Mo7W24Sb(331) surface (space group Fm-3m) by r2SCAN → γ_surf 3.3 J/m^2
Pt2Se3 (space group R-3m), (0001) surface by RPBE (remark: on (0001), nearest to Se) → dissociative adsorption barrier of gas-phase CO2 (RPBE) 3.95 eV, DFT-RPBE energy of side-by-side CO2 dissociation products 3.09 eV, transition-state energy ETS for dissociative adsorption of CO2 with the RPBE functional 3.95 eV
Ca24Ru5ReO36 (space group P-3) by HSE06 → calculated energy gap 0.9 eV
ordered MgSe0.2S0.8 (space group R-3m) by r2SCAN+rVV10 → crystallographic density Dx 3.03 g cm⁻³, E_compound − E_competing phases 8 meV/atom, cohesion energy 4.05 eV atom⁻¹
Nb3CrS6(0001) surface (space group P6_322) by RPBE → RPBE molecular adsorption energy of CO2 -0.25 eV
ZnLiCsTe2(116) surface (space group I-4m2) by r2SCAN+rVV10 → γ_surf 0.4 J/m^2
CuPtPd2 (space group Cmmm) by r2SCAN → bulk modulus B 203 GPa
Zn2Au8Sb (space group R-3c) by r2SCAN → average volume per atom 18 Å³ per atom
ZnSrO2 (space group Pnma) by r2SCAN+rVV10 → average volume per atom 14 Å³ per atom; vs measured: volume = 13.90 Å³/atom (diffraction)
double perovskite NbAlCa2O6(010) surface by r2SCAN → γ_surf 1.4 J/m^2
SiAs2Se4(010) surface (space group Cm) by r2SCAN+rVV10 → γ_surf 0.4 J/m^2
Sr5Sb2O2 (space group Ima2) by G0W0 with spin-orbit coupling → calculated energy gap 2.4 eV
Al3ZrSc12 (space group P4/mmm) by r2SCAN → maximum atomic magnetic moment μ_max 0.52 Bohr magnetons, μ_0M_s 0.07 T, absolute spin polarisation at the Fermi level 10 %
Sb2Te2S (space group R-3m) by r2SCAN+D4 → interlayer slip barrier per unit area 1.75 meV/Å², barrier height for layer gliding (at the higher-barrier gap where there are two) 1.75 meV/Å²
SrGa2Se4O12 (space group P-1), NM calculation by HSE06 → average volume per atom 14 Å³ per atom
CoMgGe2O6 (space group C2/c) by r2SCAN → crystallographic density Dx 4.93 g cm⁻³, E_compound − E_competing phases 19 meV/atom, cohesion energy 5.03 eV atom⁻¹